{"compound": "CuAuCa2P2", "space_group": "#187", "system": "biaxially strained by -1% in the (10-10) plane", "method": "r²SCAN", "volume [Å³/atom]": 19.4}
{"compound": "Ba2AuAs", "space_group": "Fm-3m", "method": "PET-OMAD-S (machine-learned potential)", "volume [Å³/atom]": 30.4}
{"compound": "LaF2I", "space_group": "R-3m", "method": "r2SCAN+D3(BJ)", "volume [Å³/atom]": 22.2}
{"compound": "Ta3NbMo2", "space_group": "P4/mmm", "method": "PET-OMat-S (machine-learned potential)", "volume [Å³/atom]": 17.3}
{"compound": "InAg2Ni", "space_group": "#139", "method": "GGA-PBEsol", "volume [Å³/atom]": 15.9}
{"compound": "Pb5S3Se2", "space_group": "R-3m", "system": "-4.5% uniaxial strain along [0001]", "method": "optB88-vdW", "volume [Å³/atom]": 28.8}
{"compound": "In2SrBa2AsP3", "space_group": "#8", "method": "r²SCAN", "volume [Å³/atom]": 28.9}
{"compound": "HfIn2MgO6", "space_group": "#146", "system": "under uniaxial strain of -3% in the [11-20] direction", "method": "SevenNet-l3i5 (machine-learned potential)", "volume [Å³/atom]": 12.4}
{"compound": "PdMn2Nb3", "space_group": "#123", "method": "GGA-PBEsol", "volume [Å³/atom]": 14.7}
{"compound": "SnCa3Se4", "space_group": "#221", "method": "PET-OMAD-S (machine-learned potential)", "volume [Å³/atom]": 25.6}
{"compound": "Al2La2Se3S", "space_group": "#8", "method": "HSE", "volume [Å³/atom]": 24.1}
{"compound": "Ti2SiC", "space_group": "#123", "system": "under uniaxial strain of -1% in the [100] direction", "method": "MS1", "volume [Å³/atom]": 13.3}
{"compound": "Zn4BeSeTe4", "space_group": "#44", "method": "r²SCAN", "volume [Å³/atom]": 26.1}
{"compound": "Sr2SiO4", "space_group": "#139", "method": "MACE-MPA-0 (machine-learned potential)", "volume [Å³/atom]": 12.4}
{"compound": "AlB3P2Sb2", "space_group": "#35", "method": "PET-OMat-S (machine-learned potential)", "volume [Å³/atom]": 17.2}
{"compound": "VWSi2C4", "space_group": "#156", "method": "SevenNet-0 (machine-learned potential)", "volume [Å³/atom]": 11.2}
{"compound": "PbZnF6", "space_group": "#148", "measured": "volume 13.86 Å³/atom (diffraction)", "method": "GGA-PBEsol", "volume [Å³/atom]": 14.3}
{"compound": "InSc2N3", "space_group": "#164", "method": "TM", "volume [Å³/atom]": 11.9}
{"compound": "Ga5InAs6", "space_group": "#157", "system": "under uniaxial strain of -1.5% in the [11-20] direction", "method": "MACE-MPA-0 (machine-learned potential)", "volume [Å³/atom]": 24.6}
{"compound": "NbScO4", "space_group": "#30", "method": "r²SCAN", "volume [Å³/atom]": 11.7}
{"compound": "bcc Nb", "system": "under uniaxial strain of -0.75% in the [001] direction", "measured": "unstrained Nb (Im-3m): volume 18.07 Å³/atom (diffraction)", "method": "PET-MAD-S 1.6 (machine-learned potential)", "volume [Å³/atom]": 18.2}
{"compound": "SnGe5", "space_group": "#156", "system": "at 1.5 gigapascals", "method": "LDA", "volume [Å³/atom]": 23.2}
{"compound": "Ga2Te3", "space_group": "#9", "method": "LDA", "volume [Å³/atom]": 29.4}
{"compound": "ZnGeO3", "space_group": "#2", "method": "HISS", "volume [Å³/atom]": 13.8}